Task: estimate the LDA result for ordered Cs0.5Li0.5Se in P6_3/mmc, hexagonal.
Answer: calculated energy band gap 0.95 eV

Q: What does MACE-MPA-0 (machine-learned potential) give for Ca2Mg4AsBi3 in Cm, monoclinic (uniaxially strained by -1.2% along [001])?
A: The V/N is 28.7 Å³/atom.

Q: What does revPBE give for ZrSiC2 in P6_3mc, hexagonal (-1% biaxial strain parallel to (0001))?
A: The electron effective mass is 0.46 m_e.

Task: estimate the GGA-PBEsol result for KSr2AsCl2 in P-6m2, hexagonal.
Answer: elastic tensor component C13 10.17 GPa, elastic tensor component C33 54.08 GPa, elastic tensor component C44 9.57 GPa, ν_VRH 0.286, longitudinal sound velocity vl (polycrystalline) 3.700 km/s and polycrystalline transverse sound velocity 2.024 km/s

Task: estimate the rigid-ion Morse (force field) result for ordered Zr0.5Ti0.5O2 in P-4m2, tetragonal (at p = 8 GPa).
Answer: V/N 10.6 Å³/atom

Task: estimate the rev-vdW-DF2 result for platinum ditelluride (PtTe2) in P-3m1, trigonal.
Answer: minimum optical phonon frequency ω_min at the Γ point (imaginary modes negative) 101.2 cm-1

Task: estimate the GGA-PBEsol result for a 2D sheet of MoSTe.
Answer: in-plane ⟨Y2D⟩ 108.0 N/m

Q: What does GGA-PBEsol give for PbMg2SeTe2 in Cm, monoclinic (fixed PbCd2SeTe2 cell)?
A: The calculated minimum direct band gap is 1.519 eV.

Q: What does MACE-MPA-0+D3(BJ) (machine-learned potential) give for alpha-quartz-type beryllium difluoride (+0.75% biaxial strain parallel to (0001))?
A: The V/N is 11.9 Å³/atom.
When unstrained BeF2 (P3121) is measured, the volume is 11.21 Å³/atom (100 K, diffraction).

Task: estimate the GGA-PBEsol result for LaBiIn2O6 in P-3m1 (-2.4% biaxial strain in the (0001) plane, other dimensions held).
Answer: mean nearest-neighbour (NN) spacing 2.140 Å, smallest first-neighbour distance of indium 2.069 Å and largest In–ligand distance in the first coordination shell 2.125 Å

Q: What does MACE-MPA-0 (machine-learned potential) give for HfNb2TiO8 in Cmm2, orthorhombic (remark: without LO-TO splitting)?
A: The highest optical phonon frequency at Γ is 608 cm-1.

Q: What does GGA-PBEsol give for strontium orthoplumbate (Sr2PbO4) in Pbam, orthorhombic (uniaxially strained by +1.5% along [100])?
A: The largest Pb–ligand distance in the first coordination shell is 2.303 Å and the strain averaged over the two transverse directions is -0.428 %.

Task: estimate the rev-vdW-DF2 result for Al3B5As8 in Pm, monoclinic (at p = 6 GPa).
Answer: cell parameter a 8.346 Å, cell parameter along the b axis 3.421 Å, unit cell dimension c 8.795 Å, density 4.862 g/cc, mean nearest-neighbour (NN) spacing 2.051 Å and smallest first-neighbour distance of boron 1.707 Å

Task: estimate the GGA-PBEsol result for ScSi2TaO8 in I-4m2 (-0.75% biaxial strain in the (110) plane).
Answer: minimum optical phonon frequency ω_min at the Γ point (imaginary modes negative) 128.2 cm-1, mean clamped-ion dielectric constant 4.379 and directionally averaged long-wavelength refractive index 2.093

Q: What does WC give for CrFePtNi in P4mm?
A: The magnetization M is 0.87 μB/atom.

Task: estimate the PET-OMat-S (machine-learned potential) result for PtNiSi2 in P4mm, tetragonal.
Answer: V/N 13.3 Å³/atom